Calculated properties

[GGA-PBEsol] scheelite-type BaWO₄ (remark: without LO-TO splitting): highest-frequency Γ mode without LO–TO splitting = 919 cm-1 [lab value: highest zone-centre phonon 926 cm⁻¹ (scheelite, single crystal, 300 K, Raman scattering)]
[PET-OMat-S (machine-learned potential)] Ir2CuTa (space group Fm-3m) (remark: without LO-TO splitting): highest-frequency Γ mode without LO–TO splitting = 186 cm-1
[PET-OMat-S (machine-learned potential)] Cs1 N3 (space group R3̄m) (remark: without LO-TO splitting): highest-frequency Γ mode without LO–TO splitting = 2133 cm-1 [lab value: Cs1 N3 (I4/mcm): highest zone-centre phonon 2022 cm⁻¹ (azide antisymmetric stretch (nu3), infrared active)]
[PET-OMat-S (machine-learned potential)] As1 Nb3 (space group Pm3̄n) (remark: without LO-TO splitting): highest-frequency Γ mode without LO–TO splitting = 243 cm-1
[r²SCAN] Ga1 In2 N3 (space group P3m1) (remark: without LO-TO splitting): highest-frequency Γ mode without LO–TO splitting = 698 cm-1
[GGA-PBEsol] Ag1 Au5 Cd2 (space group I4/mmm), on the lattice of AgAu5In2 (remark: without LO-TO splitting): highest-frequency Γ mode without LO–TO splitting = 150 cm-1
[Stillinger-Weber (force field)] S2 Se1 Te1 Zn4 (space group Cm), +2.4% uniaxial strain along [100] (remark: without LO-TO splitting): highest-frequency Γ mode without LO–TO splitting = 428 cm-1
[r²SCAN] Co2 La1 Si2 Zr1 (space group P3̄m1), -3% biaxial strain in the (0001) plane (remark: without LO-TO splitting): highest-frequency Γ mode without LO–TO splitting = 358 cm-1
[AM05] Ag5 W1 (space group R32) (remark: without LO-TO splitting): highest-frequency Γ mode without LO–TO splitting = 203 cm-1
[HSE] TiIrRhIn (space group I-4m2), +0.5% biaxial strain in the (001) plane (remark: without LO-TO splitting): highest-frequency Γ mode without LO–TO splitting = 243 cm-1
[AM05] Al1 Cu1 Pt1 Ti1 (space group F4̄3m) (remark: without LO-TO splitting): highest-frequency Γ mode without LO–TO splitting = 291 cm-1
[r²SCAN] Ta4NbW (space group C2/m) (remark: without LO-TO splitting): highest-frequency Γ mode without LO–TO splitting = 210 cm-1
[r²SCAN] CdZn3S2Se2 (space group Pm) (remark: without LO-TO splitting): highest-frequency Γ mode without LO–TO splitting = 319 cm-1
[r²SCAN] Ag1 B1 O2 (space group C2/m) (remark: without LO-TO splitting): highest-frequency Γ mode without LO–TO splitting = 1236 cm-1
[SevenNet-0 (machine-learned potential)] Rh5 Zn1 (space group P4/mmm), +0.8% biaxial strain in the (001) plane (remark: without LO-TO splitting): highest-frequency Γ mode without LO–TO splitting = 197 cm-1
[r²SCAN] Ba1 In1 Pd1 Zn1 (space group R3m) (remark: without LO-TO splitting): highest-frequency Γ mode without LO–TO splitting = 178 cm-1
[GGA-PBEsol] Cd1 Ga2 O4 (space group P4̄2m), -1.2% biaxial strain in the (001) plane (remark: without LO-TO splitting): highest-frequency Γ mode without LO–TO splitting = 666 cm-1
[DFT-LDA] Br1 H1 Te1 Zr1 (space group R3m) (remark: without LO-TO splitting): highest-frequency Γ mode without LO–TO splitting = 1133 cm-1
[PET-OMat-S (machine-learned potential)] TaMoVCrC2 (space group P4mm), -2% uniaxial strain along [110] (remark: without LO-TO splitting): highest-frequency Γ mode without LO–TO splitting = 683 cm-1
[GGA-PBEsol] Hf2Mo (space group P4/mmm) (remark: without LO-TO splitting): highest-frequency Γ mode without LO–TO splitting = 164 cm-1
[SevenNet-l3i5 (machine-learned potential)] B4 Ta1 (space group P6₃/mmc) (remark: without LO-TO splitting): highest-frequency Γ mode without LO–TO splitting = 955 cm-1
[r²SCAN] AgIn2S3I (space group Cm) (remark: without LO-TO splitting): highest-frequency Γ mode without LO–TO splitting = 323 cm-1
[MACE-MPA-0 (machine-learned potential)] B3 C1 W6 (space group Amm2) (remark: without LO-TO splitting): highest-frequency Γ mode without LO–TO splitting = 542 cm-1
[PET-OMAD-S (machine-learned potential)] Nb1 O4 Sc1 (space group I4₁/a) (remark: without LO-TO splitting): highest-frequency Γ mode without LO–TO splitting = 766 cm-1
[r²SCAN] Ba4O3 (space group P-43m), +3.6% biaxial strain in the (111) plane, other dimensions held (remark: without LO-TO splitting): highest-frequency Γ mode without LO–TO splitting = 303 cm-1
[r²SCAN] Bi2 In4 P1 Sb1 (space group I4̄), +1% biaxial strain in the (001) plane (remark: without LO-TO splitting): highest-frequency Γ mode without LO–TO splitting = 284 cm-1
[HSE] K1 La2 O6 Ru1 (space group C2/m) (remark: not the ground state; without LO-TO splitting): highest-frequency Γ mode without LO–TO splitting = 707 cm-1
[SevenNet-l3i5+D3(BJ) (machine-learned potential)] S4 Se6 Sn4 Ti1 (space group P3m1), +0.75% biaxial strain in the (0001) plane (remark: without LO-TO splitting): highest-frequency Γ mode without LO–TO splitting = 313 cm-1
[r²SCAN] Al3 As2 In1 P2 (space group P4̄m2) (remark: without LO-TO splitting): highest-frequency Γ mode without LO–TO splitting = 428 cm-1
[PBEsol+D3] Hg2 Mg2 S3 Se1 (space group P3m1) (remark: without LO-TO splitting): highest-frequency Γ mode without LO–TO splitting = 375 cm-1
[GGA-PBEsol] chalcopyrite AgGaS2 (space group I-42d), +1.5% uniaxial strain along [001] (remark: without LO-TO splitting): highest-frequency Γ mode without LO–TO splitting = 350 cm-1 [lab value: unstrained AgGaS2 (I-42d): highest zone-centre phonon 368.3 cm⁻¹ (E(TO) mode)]
[HSE12s] Cu2 Mo1 Ni1 (space group P4/mmm), on the lattice of MoRu2Ni (remark: without LO-TO splitting): highest-frequency Γ mode without LO–TO splitting = 261 cm-1